DFT results

CsH2SbO4 (P21, No. 4), lattice parameters set to CsH2PO4 values by PBE → lowest optical phonon at the zone centre (negative if imaginary) 35.67 cm⁻¹, mean electronic relative permittivity 3.000, long-wavelength refractive index (mean over directions) 1.732
ordered Mo0.75W0.25Se2 (Imm2, No. 44), (010) plane strained biaxially by +2.4% by PBE+D3(BJ) (remark: doubtful) → mean electron mass 0.62 electron masses
niobium molybdenum sulfide NbMo3S8 (Pmm2, No. 25) by PBE+D3(BJ) → volume 17.5 Å³ per atom
W3MoS8 (P-6m2) by rVV10 → energy of formation -0.92 eV per atom
ordered Ge0.25Si0.75O2 (R3m, No. 160) by revPBE → energy of formation -2.20 eV per atom
In4P2AsSb (P-4m2), at 8 GPa by PBE+D4 (remark: without LO-TO splitting) → top optical phonon 347 cm⁻¹
Mg3CdO4 (Pm-3m), -1.5% biaxial strain in the (111) plane by AM05 (remark: doubtful) → hole mass (harmonic mean over directions) 0.714 m_e
niobium tin sulfide NbSnS4 (C2/m, No. 12), (100) plane strained biaxially by +2.4% by PBE+D3(BJ) → density of states within about 0.2 eV of the Fermi level 0.390 states/eV per atom, energy relative to the unstrained cell 9.343 meV/atom, mean in-plane stress, positive in tension 2.985 GPa
CoC2N2S2, 2D sheet by PBE → work function 4.43 eV
strontium hafnium titanium oxide Sr2HfTiO6 (Amm2, No. 38) by PBEsol → lattice constant a 7.920 Å, lattice constant b 5.695 Å, lattice constant c 5.738 Å, density 6.385 g/cm³, mean distance to the nearest neighbour 2.072 Å
MnTe2 (manganese ditelluride) (Pa-3, No. 205), lattice parameters set to RuTe2 values by HSE06 → net moment 1.14 μB per atom
ordered Rb3P0.5As0.5 (P-6m2, No. 187) by PBE (remark: doubtful) → density of states within about 0.2 eV of the Fermi level 0.090 states/eV per atom
intermetallic Ti2TaRu3 (P4/mmm, No. 123) by SevenNet-l3i5 (machine-learned potential) → lowest optical phonon at the zone centre (negative if imaginary) -36.45 cm⁻¹
Na2O (sodium oxide) (Pn-3m, No. 224) by PBE → elastic constant C11 25.83 GPa, elastic constant C12 31.09 GPa, elastic constant C44 14.12 GPa
Ti3V2N5 (Immm), -0.5% uniaxial strain along [100] by PBEsol → theoretical band gap 0.00 eV
Hf2SnSiO8 (I-4m2, No. 119), uniaxial [110] strain of +2.4% by PBE → mean transverse strain -0.870 %
intermetallic TiNbCu4 (F-43m, No. 216) by PBEsol → volume 13.2 Å³ per atom
Bi4Ti3O12 (bismuth titanate) (C2/m, No. 12), (001) plane strained biaxially by +1.6% by PBE → mean electron mass 0.66 electron masses
Fe11Ni (P-6m2), on the lattice of Ru11Ni by PBEsol → net moment 2.55 μB per atom
ordered InSb0.25P0.75 (P-43m, No. 215), (001) plane strained biaxially by +0.8% by PET-OMat-S (machine-learned potential) (remark: without LO-TO splitting) → top optical phonon 280 cm⁻¹
intermetallic Ga3Li (Pm-3m, No. 221), -2.4% (111) biaxial strain, out-of-plane dimension fixed by PBE (remark: without LO-TO splitting) → top optical phonon 327 cm⁻¹
willemite-II Si3N4 (I-43d), +2% uniaxial strain along [111] by PET-OMAD-S (machine-learned potential) (remark: without LO-TO splitting) → top optical phonon 903 cm⁻¹ [measured: unstrained Si3N4 (P63/m): highest zone-centre phonon = 1047 cm⁻¹ (Raman)]
hafnium tantalum silicide HfTaSi2 (Cmmm, No. 65) by PBE → density of states within about 0.2 eV of the Fermi level 0.495 states/eV per atom, mean Fermi velocity 5.238 10⁵ m/s
ordered Sn0.25Si0.75 (P3m1, No. 156) by LAK → theoretical band gap 0.53 eV
Bi2Te3 (bismuth telluride) (R-3m, No. 166), +1.6% (0001) biaxial strain, out-of-plane dimension fixed by LDA (remark: doubtful: the gap is so narrow that the bands may be crossed or inverted) → theoretical smallest direct gap 0.114 eV [measured: unstrained Bi2Te3 (R-3m): smallest direct gap = 0.18 eV]
yttrium lead carbide Y3PbC (Pm-3m, No. 221) by revPBE → energy of formation -0.62 eV per atom
tantalum titanium boride Ta3TiB4 (Pm-3m, No. 221), lattice parameters set to Ta3TiC4 values by PBE → mean distance to the nearest neighbour 2.224 Å, mean distance from the B site to its 6 nearest neighbours 2.224 Å
titanium niobium tantalum carbide TiNb2TaC4 (P2/m, No. 10), uniaxial [010] strain of +3.6% by PET-MAD-S 1.6 (machine-learned potential) → volume 11.2 Å³ per atom
intermetallic Ta3Ni2Al4 (C222, No. 21) by PBEsol → density 9.323 g/cm³, mean distance to the nearest neighbour 2.548 Å, lattice constant a 4.865 Å, lattice constant b 8.387 Å, lattice constant c 6.706 Å, mean distance from the Ta site to its first shell of neighbours 2.798 Å
hafnium zirconium nitride Hf5ZrN6 (P-62m, No. 189), +2.25% [0001] uniaxial strain, lateral dimensions fixed by CHGNet 0.3.0 (machine-learned potential) → energy relative to the unstrained cell 6.582 meV/atom, uniaxial stress, positive in tension 7.809 GPa
zirconium molybdenum nitride ZrMoN2 (P-6m2, No. 187), (0001) plane strained biaxially by -0.75% by PET-MAD-S 1.6 (machine-learned potential) → energy relative to the unstrained cell 2.078 meV/atom, mean in-plane stress, positive in tension -4.014 GPa
CuZn2ScSe4 (I-42m) by LDA → hole mass (harmonic mean over directions) 0.810 m_e, shear modulus (Hill average) 18.85 GPa, Young's modulus (Hill average) 51.96 GPa, elastic constant C11 85.43 GPa, elastic constant C12 59.98 GPa